crystal, space group, case, functional, remark, result, experiment
hcp Ag, P63/mmc, -, DFT-r2SCAN, -, atomic volume 17.3 Å^3/atom, volume 17.81 Å³/atom (diffraction)
GaAlN2, R3m, +1% axial strain in the [11-20] direction, HSE06+BSE, -, n(589 nm) with excitonic effects 2.386, -
MgAuSb, F-43m, -, PET-OMat-S (machine-learned potential), -, atomic volume 23.2 Å^3/atom, -
PdNi2InSb, P3m1, external pressure of 10 GPa, MACE-MPA-0 (machine-learned potential), -, min. optical phonon freq. at Γ (imag. as negative) 83.98 cm^-1, -
PtNiGe2Si2, R-3m, -1.2% uniaxial strain along [0001], DFT-PBEsol, without LO-TO splitting, ω_max(Γ) 306 cm^-1, -
NbNiGe, P4/nmm, -, DFT-PBEsol, -, ρ(300 K) 31.0 μΩ·cm, -
VFe2ScN, P4/mmm, -, DFT-r2SCAN, -, heat of formation -0.27 eV/atom, -
bronze-phase TiO2, -, "ε = +1% along [010], all other strain components zero", DFT-PBEsol, without LO-TO splitting, ω_max(Γ) 826 cm^-1, "TiO2 (C2/m): highest zone-centre phonon 857 cm⁻¹ (nanostructure, Raman spectroscopy)"
MgCd2SnO4, R3m, -, DFT (LDA), doubtful: it includes the strain energy of another functional's geometry, heat of formation -1.38 eV/atom, -
Pb4CGe3, P3m1, -, DFT (LDA), -, min. optical phonon freq. at Γ (imag. as negative) 17.02 cm^-1, -
B3As2Sb, I-4m2, -1% biaxial strain in the (001) plane, DFT-r2SCAN, -, lattice parameter a 3.460 Å; lattice parameter c 14.95 Å; crystallographic density Dx 5.642 g/cm³; average distance from each atom to its closest neighbor 2.110 Å; minimum first-shell distance around As 2.086 Å; d_max from As to its first coordination shell 2.097 Å, -
Cs2AuInH6, Cm, -, rMS-RPBEl, -, calculated minimum direct band gap 4.134 eV, -
Ta3MoZn2C2, P3m1, -, DFT-PBEsol, -, density of states N(E) averaged over approximately EF ± 0.2 eV 0.308 states/eV per atom; isotropic shear modulus μ (Hill approximation) 118.0 GPa; Hill Young's modulus EH 294.8 GPa; single-crystal elastic constant C11 373.3 GPa; single-crystal elastic constant C12 123.3 GPa; single-crystal elastic constant C13 123.1 GPa, -
SrBe2PAs, I4mm, -, DFT-HSE06, -, lattice parameter a 3.722 Å; lattice parameter c 12.66 Å; crystallographic density Dx 4.004 g/cm³; average distance from each atom to its closest neighbor 2.445 Å, -
GaAl4AsSb4, R3m, +3% (0001) biaxial strain, DFT-PBEsol, -, lattice parameter a 4.420 Å; lattice parameter c 51.61 Å; crystallographic density Dx 4.220 g/cm³; average distance from each atom to its closest neighbor 2.623 Å; minimum first-shell distance around Al 2.461 Å; d_max from Al to its first coordination shell 2.691 Å, -
HfZr3Ga4, Cm, -, DFT-r2SCAN, -, calculated band gap 0.00 eV, -
LaCoP, I41md, +1.6% biaxial strain in the (001) plane, DFT-PBEsol, -, min. optical phonon freq. at Γ (imag. as negative) 75.60 cm^-1, -
Sc2RuIr, Cmmm, -, DFT-HSE06, -, calculated band gap 0.00 eV, -
AuAs, P4/nmm, -, rVV10, without LO-TO splitting, ω_max(Γ) 151 cm^-1, -
MnIrGa, I4mm, in the MnCoGa lattice, PBEsol+DMFT, -, calculated band gap 0.00 eV, -
InGa5N6, P3m1, -, DFT-HSE06, -, calculated band gap 1.89 eV, -
In3B4P4As3, R3m, -, DFT-HSE06, -, atomic volume 17.3 Å^3/atom, -
GaAs, -, +3% axial strain in the [001] direction, DFT-r2SCAN, -, crystallographic density Dx 5.212 g/cm³; average distance from each atom to its closest neighbor 2.465 Å; minimum first-shell distance around As 2.465 Å; d_max from As to its first coordination shell 2.465 Å; mean ε_trans -0.838 %, unstrained GaAs (F-43m): density 5.318 g/cm³ (298 K)
V2IrC, R3m, +0.5% axial strain in the [11-20] direction, DFT (LDA), -, density of states N(E) averaged over approximately EF ± 0.2 eV 0.628 states/eV per atom; Fermi velocity averaged over the Fermi surface 2.972 10⁵ m/s, -